Simulation summary

TPSS gives CsCl-type SiRu [Pm-3m] a volume of 12.5 Å³/atom.
SevenNet-l3i5 (machine-learned potential) predicts that Fe3Ni3AlSb [Amm2] has a shear modulus (Hill average) of 46.33 GPa, a Young's modulus (Hill average) of 126.7 GPa, a Poisson's ratio (Hill average) of 0.367, a longitudinal speed of sound in a polycrystal of 5.209 km/s, a transverse speed of sound in a polycrystal of 2.387 km/s and an elastic Debye temperature of 344.5 K.
vdW-DF-cx predicts that delta-Ni2Al3 has a density of states within about 0.2 eV of the Fermi level of 0.258 states/eV per atom.
DFT (PBE) gives CuPt-type InGaAs2 (+1% biaxial strain in the (0001) plane, other dimensions held) a lowest optical phonon at the zone centre (negative if imaginary) of 49.73 cm⁻¹.
HSE06@PBE gives RbInBr4 [P21/c] a computed smallest direct gap of 3.055 eV.
PET-OMat-S+D3(BJ) (machine-learned potential) gives hexagonal InN (remark: without LO-TO splitting) a top optical phonon of 556 cm-1. In the lab, InN (F-43m) shows a highest zone-centre phonon of 457 cm⁻¹ (film, Raman scattering).
r2SCAN+D3(BJ) predicts that SnPtS2Se2 [P3m1] (+2.4% uniaxial strain along [1-100]) has a lattice constant a of 3.741 Å, a lattice constant c of 22.86 Å, a density of 6.520 g/cm³, a mean distance to the nearest neighbour of 2.530 Å, a shortest distance from Sn to its first shell of neighbours of 2.570 Å and a longest distance from Sn to its first shell of neighbours of 2.701 Å.
DFT (PBE) gives Hf4TiN5 [I4/mmm] a volume of 11.3 Å³/atom.